DFT results

Calculations on Ba3SrTi2O8 (Amm2) with r²SCAN yield a volume of 15 Å^3/atom.
With MACE-MPA-0 (machine-learned potential), we obtain for LaScO3 (P3m1) a volume of 14 Å^3/atom. Measurements on LaScO3 (Pnma) find a volume of 13.31 Å³/atom (diffraction).